{"compound": "HfTaSi", "space_group": "Ima2", "method": "DFT (r2SCAN)", "a-axis length [Å]": 5.132, "b-axis length [Å]": 6.335, "lattice parameter c [Å]": 6.322, "volumetric mass density [g/cm3]": 12.52, "average nearest-neighbor distance ⟨dNN⟩ [Å]": 2.652, "mean separation ⟨d⟩ between silicon and its 10 closest neighbors [Å]": 2.675}
{"compound": "Ba2MgBi2", "space_group": "Cmc21", "method": "r2SCAN+D4+SOC", "theoretical bandgap energy [eV]": 0.45}
{"compound": "C3N2H4I", "space_group": "C2/m", "system": "isolated sheet, 2-layer stack", "method": "DFT (LDA)", "remark": "doubtful", "harmonic mean of the directional hole effective masses [m0]": 8.486}
{"compound": "Ge2Si5", "space_group": "I-4m2", "system": "tin substitutional on germanium (Sn_{Ge}) (site 2 of 2), doped with 25% tin", "method": "hybrid DFT (HSE06)", "theoretical largest energy gap near the Fermi level [eV]": 0.671, "theoretical HOMO-LUMO energy gap ΔEHL [eV]": 0.671}
{"compound": "Pd2AsTe", "space_group": "P-6m2", "method": "optB86b-vdW", "average DOS within approximately ±0.2 eV of the Fermi level [states/eV per atom]": 0.532}
{"compound": "potassium tantalate (KTaO3)", "space_group": "R-3", "system": "(10-11) slab, t_film = 13.6 Å", "method": "MS0", "remark": "doubtful: it includes the strain energy of another functional's geometry", "specific surface energy [J/m^2]": 0.51}
{"compound": "4H-tin disulfide", "space_group": "P63mc", "system": "arsenic substitutional on tin (As_{Sn}), site fraction 1/8", "method": "hybrid DFT (HSE06)", "remark": "doubtful", "theoretical largest energy gap near the Fermi level [eV]": 0.467, "total spin magnetic moment of the cell [μ_B]": 0.500, "highest spin moment of any atom [μ_B]": 0.058, "measured": "undoped SnS2 (4-layer polytype, P63mc): band gap 2.22 eV (optical absorption)"}
{"compound": "Ta3VCo2", "space_group": "Fmm2", "method": "DFT (r2SCAN)", "volume [Å3/atom]": 14.6}
{"compound": "(110)-oriented Pt3Ni surface", "space_group": "Pmmm", "system": "t_film = 6.6 Å", "method": "DFT-PBEsol", "theoretical bandgap energy [eV]": 0.00}
{"compound": "(010)-oriented Sc4GaN5 surface", "space_group": "Immm", "system": "t_film = 8.9 Å", "method": "DFT (LDA)", "valence band maximum below the vacuum level [eV]": 3.94}
{"compound": "(10-10)-oriented Mg2LaAu4Zn surface", "space_group": "R-3m", "system": "t_film = 3.9 Å", "method": "r2SCAN+D3(BJ)", "vacuum work function [eV]": 3.11}
{"compound": "RuPt2CuAl2", "space_group": "P-4m2", "system": "neutral Ru vacancy, 24-atom cell", "method": "EV93", "average DOS within approximately ±0.4 eV of the Fermi level [states/eV per atom]": 0.711}